Calculations on BaInSn [P63/mmc] with r²SCAN yield an atomic volume of 35.0 A^3/atom.

With r2SCAN+U, we obtain for Sr2NiPtO6 [C2/m] an atomic volume of 12.2 A^3/atom.

Calculations on Sr2PoTe4 [Cmmm] with r2SCAN+rVV10 yield an atomic volume of 40.5 A^3/atom.

With r2SCAN+rVV10, we obtain for KF2 [I4/mmm] an atomic volume of 16.8 A^3/atom.

With GGA-PBE, we obtain for CsSbF6 [P63mc] an atomic volume of 38.0 A^3/atom. In experiments on CsSbF6 (R-3), the volume is 18.62 Å³/atom (diffraction).

With r2SCAN+D4, we obtain for SiHCl3 [Pnma] an atomic volume of 25.4 A^3/atom.

Calculations on LaPtSb [F-43m] with GGA-PBE yield an atomic volume of 27.0 A^3/atom.

With r2SCAN+U, we obtain for cubic Rb2MnF6 an atomic volume of 16.9 A^3/atom. In experiments on Rb2MnF6 (Fm-3m), the volume is 16.64 Å³/atom (diffraction).

Calculations on DyAu2Si [Pnma] with r²SCAN yield an atomic volume of 19.0 A^3/atom.

With r²SCAN, we obtain for Ni12Zn2P7 [P-6] an atomic volume of 11.6 A^3/atom.

With r²SCAN, we obtain for Ca5CdPb3 [P63/mcm] an atomic volume of 30.2 A^3/atom.

Calculations on CsTl2CrTe3 [Pm] with r²SCAN yield an atomic volume of 40.5 A^3/atom.

Calculations on SrW2P2 [I4/mmm] with GGA-PBE yield an atomic volume of 20.0 A^3/atom.

With r²SCAN, we obtain for ilmenite-type MgSnO3 [R-3] an atomic volume of 11.3 A^3/atom.

Calculations on RbBeSb [P63/mmc] with HSE yield an atomic volume of 29.7 A^3/atom.

With HSEsol, we obtain for ordered Rb0.5Li0.5AlSe2 [Pma2] an atomic volume of 28.3 A^3/atom.